Calculations on Ca$_4$MgO$_5$ (R$\bar{3}$m, #166) with HSE06 yield a volume per atom of 13 Å^3/atom.

With r²SCAN, we obtain for Li$_8$Sb$_2$O$_8$(O$_2$) (P$\bar{1}$, #2) a volume per atom of 10 Å^3/atom.

Calculations on Cs$_2$PdBr$_5$ (I4/mmm, #139) with r2SCAN+rVV10 yield a volume per atom of 36 Å^3/atom.

Experimentally, Y2MoO6 (C2/c) has a volume of 12.70 Å³/atom (diffraction). Calculations on Y2MoO6 (C2/m) with r²SCAN yield a volume per atom of 13 Å^3/atom.

When BaMnO4 (Pnma) is measured, the volume is 15.10 Å³/atom (diffraction). With r²SCAN, we obtain for BaMnO$_4$ (I4$_1$/a, #88) a volume per atom of 15 Å^3/atom.

Calculations on double perovskite La$_2$NiMoO$_6$ with r²SCAN yield a volume per atom of 13 Å^3/atom.

Calculations on K$_2$Cd(N$_3$)$_4$ (P2, #3) with r²SCAN yield a volume per atom of 19 Å^3/atom.

With r²SCAN, we obtain for V2MnSi6 (C222) a volume per atom of 12 Å^3/atom.

With r2SCAN+rVV10, we obtain for CaAl$_2$Te$_4$ (I422, #97) a volume per atom of 31 Å^3/atom.

With r²SCAN, we obtain for TaRuPt (I4mm, #107) a volume per atom of 16 Å^3/atom.

Calculations on PuNbO$_4$ (C2/c, #15) with r²SCAN yield a volume per atom of 13 Å^3/atom.

With r2SCAN+rVV10, we obtain for Cs$_2$Th$_2$O$_5$ (C2/m, #12) a volume per atom of 22 Å^3/atom.